First-principles data

tetragonal Ag2MnSiS4 (space group I-42m) | DFT (PBEsol) | computed E_gap: 0.76 eV
CaGa2Al2 (space group P4/nmm), (100) surface, 4.3 Å film | MGGAC | computed E_gap: 0.00 eV
HfPdGa2 (space group Pnma), (100) surface, 9.8 Å film | hybrid DFT (HSE06) | computed E_gap: 0.00 eV
full-Heusler ScPd2Sn, (110)-oriented surface, 11.5 Å thick film | DFT (r2SCAN) | computed E_gap: 0.00 eV [expt.: bulk ScPd2Sn (Fm-3m): band gap = 0 eV (a metal, no gap)]